r2SCAN predicts that antifluorite dimagnesium germanide in Fm$\bar{3}$m has a volume of 21.5 Å³ per atom.

PBE gives a sheet of SnO2 a computed smallest direct gap of 3.109 eV.

PBE+U gives MnErKO$_4$ in P4/nmm a formation energy of -2.61 eV per atom.

PET-MAD-S 1.6 (machine-learned potential) gives InScYN$_3$ in C2/m a bulk modulus of 174 GPa.

r2SCAN gives Ti$_2$HfPb$_3$O$_9$ in Cmmm (pressurized to 6 GPa) a longest distance from O to its first shell of neighbours of 2.060 Å and a change in volume of -3.140 %.

LDA gives Ga$_2$Ca in P6/mmm (initial symmetry P$\bar{3}$m1) (remark: doubtful: it includes the strain energy of another functional's geometry) an energy relative to the R-3m structure of -168.6 meV/atom.

LDA gives ordered In$_{0.25}$Ga$_{0.75}$Se in P3m1 a computed smallest direct gap of 0.381 eV.

PBEsol gives Sc$_2$CS in P3m1 a volume of 19.5 Å³ per atom.

PBEsol gives ordered Cd$_{0.75}$Hg$_{0.25}$Te in P$\bar{4}$3m a volume of 34.4 Å³ per atom.

RPBE gives Al$_2$In$_2$YN$_5$ in Cm (uniaxial [010] strain of -1%) an electron effective mass of 0.23 electron masses.

PBE+U predicts that LaSmCr2O6 in Pmc21 has a volume of 12.0 Å³ per atom.

PBEsol predicts that ordered CdS$_{0.75}$Se$_{0.25}$ in Pm (remark: without LO-TO splitting) has a highest zone-center phonon of 290 cm⁻¹.

MACE-MPA-0 (machine-learned potential) predicts that tripotassium hexafluorocobaltate (K$_3$CoF$_6$) in Fm$\bar{3}$m (+1.5% isotropic strain within the (001) plane) has an energy relative to the unstrained cell of 1.554 meV/atom and a mean in-plane stress, positive in tension of 0.873 GPa.

GLLB-SC gives Pb2ZrTiO6 in P4mm (-3% biaxial strain in the (100) plane, other dimensions held) (remark: doubtful) an electron effective mass of 0.47 electron masses.

PBEsol predicts that ZrSn2N4 in R3m (remark: doubtful) has a formation energy of -0.42 eV per atom.

MACE-MPA-0 (machine-learned potential) gives YLuO3 in P-3m1 a bulk modulus of 157 GPa.

PBE gives ordered Ge$_{0.5}$Si$_{0.5}$O$_2$ in F$\bar{4}$3m (remark: without LO-TO splitting) a highest zone-center phonon of 1122 cm⁻¹.

PBEsol gives Mn$_3$SSe$_2$ in C2/m (+4.5% isotropic strain within the (010) plane) a lattice constant a of 6.641 Å, a lattice constant b of 10.76 Å, a lattice constant c of 3.831 Å, a density of 5.253 g/cm³, a mean distance to the nearest neighbour of 2.586 Å and a shortest distance from S to its first shell of neighbours of 2.534 Å.

r2SCAN gives rock salt lutetium monobismuthide (remark: without LO-TO splitting) a highest zone-center phonon of 114 cm⁻¹.

PBEsol predicts that PbZnTe2 in R-3m (on the lattice of PbCdTe2) (remark: doubtful) has a density of states within about 0.2 eV of the Fermi level of 0.179 states/eV per atom.

PBE predicts that Zr$_2$TiSi in R$\bar{3}$m (remark: not the ground state) has a formation energy of -0.22 eV per atom.

PBEsol predicts that rock salt strontium monotelluride (uniaxial [111] strain of +2%) has an energy relative to the unstrained cell of 1.542 meV/atom and a uniaxial stress, positive in tension of 0.801 GPa.

PBE+D3(BJ) predicts that alpha-quartz SiO2 in P3221 has an elastic constant C33 of 104.6 GPa, an elastic constant C44 of 56.52 GPa, a Poisson's ratio (Hill average) of 0.092, a longitudinal speed of sound in a polycrystal of 5.913 km/s, a transverse speed of sound in a polycrystal of 3.964 km/s and an elastic Debye temperature of 553.1 K. As measured, it has a C33 of 107.2 GPa (alpha quartz, single crystal), a C44 of 58.65 GPa (α-quartz, single crystal, 298 K, constant electric field), a Poisson's ratio of 0.079 (295 K, Voigt-Reuss-Hill average of measured elastic constants), a longitudinal speed of sound of 5900 m/s (quartz), a transverse speed of sound of 3.94 km/s (α-quartz) and a Debye temperature of 567 K (from elastic constants, from Voigt-Reuss-Hill speeds of measured elastic constants).

PBE predicts that Mn3FeSi4 in R3 has a density of states within about 0.2 eV of the Fermi level of 0.738 states/eV per atom, a spin polarisation near the Fermi level of -46.65 % and a largest spin moment on one atom of 0.948 μB.

PBEsol+D3(BJ) predicts that t-tellurium (+2% isotropic strain within the (0001) plane) has a computed band gap of 0.00 eV. Measurements on unstrained Te (P3121) find a band gap of 0.33 eV (0 K).

r2SCAN predicts that Zr3N in R-3c (-0.75% biaxial strain in the (0001) plane) has a volume of 18.1 Å³ per atom.

GFN1-xTB (tight binding) predicts that fluorite titanium(IV) oxide has a volume of 9.0 Å³ per atom. Experimentally, TiO2 (P42/mnm) has a volume of 10.39 Å³/atom (diffraction).

SCAN predicts that B2 lithium auride (remark: doubtful: it includes the strain energy of another functional's geometry) has a formation energy of -0.62 eV per atom.

PBE gives ZrTa2TiSi4 in Pmm2 a density of states within about 0.2 eV of the Fermi level of 0.483 states/eV per atom.

HSE06@PBE gives cubic Ba2BiTaO6 in Fm-3m (+1.5% uniaxial strain along [001]) a computed smallest direct gap of 3.829 eV. Experimentally, Ba2BiTaO6 (R-3) has a band gap of 3.2 eV (film, 40 nm, optical absorption).

PBEsol predicts that Sb$_2$CoFeO$_6$ in R3 (remark: doubtful) has a formation energy of -1.20 eV per atom.

PBEsol gives caesium silver indium chloride double perovskite in Fm$\bar{3}$m a volume of 27.9 Å³ per atom. In the lab, it shows a volume of 28.68 Å³/atom (213 K, diffraction).